formula  symmetry  lab value  functional  bulk modulus B [GPa]
GaV4S8  F-43m  bulk modulus = 116.3 GPa (single crystal, 295 K, single-crystal synchrotron X-ray diffraction in a diamond anvil cell)  r2SCAN  81